According to PW91, VTaO4 [Cmmm] (+1% biaxial strain in the (100) plane) has a magnetic moment per atom of 0.3 Bohr magnetons per atom.

At the DFT (PBEsol) level, Ag6TeSe5 [P3m1] (-1.5% uniaxial strain along [0001]) shows an atomic volume of 25 Å3/atom.

At the DFT (PBEsol) level, WO2 [P42/mnm] (on the lattice of SnO2) shows a lowest optical-branch frequency at the BZ center (negative for an imaginary mode) of -360.9 cm^-1.

According to DFT (PBEsol), BePd [Pm-3m] (on the lattice of BeCo) has an electronic density of states near the Fermi level (within about 0.2 eV) of 0.261 states/eV per atom, a mean Fermi speed of 6.852 10⁵ m/s, an intraband plasma frequency ωp (isotropic average) of 7.770 eV and a directionally averaged resistivity–mean free path product of 8.741 10⁻¹⁶ Ω m².

According to r2SCAN meta-GGA, LuSiGeTaO8 [I-4m2] has an atomic volume of 11 Å3/atom.

According to r2SCAN meta-GGA, cubic LaAlO3 [Pm-3m] has an atomic volume of 11 Å3/atom. When it is measured, the volume is 11.08 Å³/atom (diffraction).

According to DFT (PBE), ZrCrGe2 [Immm] has a magnetic moment per atom of 0.0 Bohr magnetons per atom.

At the DFT-LDA level, Pb2HfZrO6 [P4/mmm] shows a formation enthalpy of -2.9 eV/atom.

According to PBE+rVV10L, YScFe4 [F-43m] has a magnetic moment per atom of 0.9 Bohr magnetons per atom.

At the PET-OMAD-S (machine-learned potential) level, Au3In2Ag [C2/m] (at 4 GPa) shows an atomic volume of 18 Å3/atom.

According to DFT (PBE), RuFe [R-3m] (remark: not the ground state) has an atomic volume of 13 Å3/atom.

At the DFT (PBEsol) level, Zn2SSe [P-4m2] (-2.4% biaxial strain in the (001) plane) shows a lowest optical-branch frequency at the BZ center (negative for an imaginary mode) of 76.25 cm^-1 and a mean electronic dielectric constant ε∞ of 6.720.

At the Stillinger-Weber (force field) level, CdHgSTe [P3m1] (+2.4% uniaxial strain along [0001], other dimensions held) shows an energy relative to the unstrained structure of 4.653 meV per atom and an axial stress under uniaxial loading (tensile positive) of 2.114 GPa.

At the GW (G0W0@PBE) level, alpha-GeTe [R3m] (+1% biaxial strain in the (0001) plane) shows a calculated energy band gap of 0.5 eV. As measured, unstrained GeTe (R3m) has an optical gap of 0.5 eV.

According to PET-MAD-S 1.6 (machine-learned potential), an isolated sheet of SnZrS2Te2 (+1.5% biaxial strain in its plane) has an energy relative to the unstrained structure of 4.117 meV per atom and a mean in-plane 2D stress (positive = tensile) of 0.988 N/m.

According to DFT (PBE), IrRh [P4/mmm] has a calculated energy band gap of 0.0 eV.

According to DFT (PBE), K6ZnS4 [P63mc] (-1.5% uniaxial strain along [11-20]) has a CBM effective mass of 0.35 m0.

At the r2SCAN meta-GGA level, InGaN2 [I-42d] shows an energy relative to the P-6m2 phase of -296.6 meV per atom.

According to SevenNet-0 (machine-learned potential), TaSiC2 [P63mc] has a second-order elastic constant C44 of 54.79 GPa, a Poisson's ratio (Voigt–Reuss–Hill average) of 0.340, a longitudinal acoustic velocity (polycrystalline average) of 6.085 km s⁻¹, a polycrystalline transverse sound velocity of 2.997 km s⁻¹ and a Debye characteristic temperature from elastic data of 434.8 K.

According to MS2, HfTiGe2 [Amm2] (+4.5% shear strain between [001] and [100]) has an electronic density of states near the Fermi level (within about 0.2 eV) of 0.460 states/eV per atom and a mean Fermi speed of 3.955 10⁵ m/s.

According to HSE06 hybrid DFT, HfTi2VS8 [Pmmm] has a largest local spin magnetic moment μ_spin of 1.433 Bohr magnetons.

At the HSE06@PBE level, In4GaAlN6 [Cm] (+1% uniaxial strain along [001]) shows a calculated energy band gap of 1.3 eV.

At the DFT (PBE) level, Hf3NbFe8 [P3m1] (-1.6% uniaxial strain along [0001]) shows a calculated energy band gap of 0.0 eV.

At the rVV10 level, BaSrTi2O6 [Pm] (+0.8% biaxial strain in the (100) plane) shows a direction-averaged hole mass mh (harmonic mean) of 1.191 m0.

At the PET-OMat-S (machine-learned potential) level, Co2NiAl [C2/m] shows an arithmetic mean of the Voigt and Reuss shear moduli of 64.19 GPa, a Hill Young's modulus EH of 170.7 GPa, a Poisson's ratio (Voigt–Reuss–Hill average) of 0.330, a longitudinal acoustic velocity (polycrystalline average) of 5.837 km s⁻¹, a polycrystalline transverse sound velocity of 2.941 km s⁻¹ and a Debye characteristic temperature from elastic data of 436.4 K.

At the DFT-LDA level, CsCl-type CsAu [Pm-3m] (at 1 GPa) shows a direction-averaged hole mass mh (harmonic mean) of 0.159 m0.

According to PBE+U, TlGe3VO9 [P-6c2] has a magnetic moment per atom of 0.0 Bohr magnetons per atom.

According to GFN1-xTB (tight binding), In2Ga2P3As [R3m] (+3% uniaxial strain along [0001]) has an atomic volume of 25 Å3/atom.

According to AM05, GaAlSb2 [Cm] has an atomic volume of 23 Å3/atom.

According to r2SCAN meta-GGA, Hf3Ni2Si3 [Cmcm] (-0.8% biaxial strain in the (010) plane) has a d_max from Ni to its first coordination shell of 2.384 angstrom and a perpendicular strain ε⊥ along the (010) normal of 0.848 %.

At the HSE06@PBE level, ilmenite-type CdSnO3 (+3% biaxial strain in the (10-10) plane) shows a calculated Eg (direct) of 2.490 eV. Measurements on unstrained CdSnO3 (ilmenite, R-3) find a band gap of 3.07 eV.

At the rSCAN level, Sc2YAlAs4 [Pmmm] (at 5 GPa) shows an electronic density of states near the Fermi level (within about 0.2 eV) of 0.090 states/eV per atom.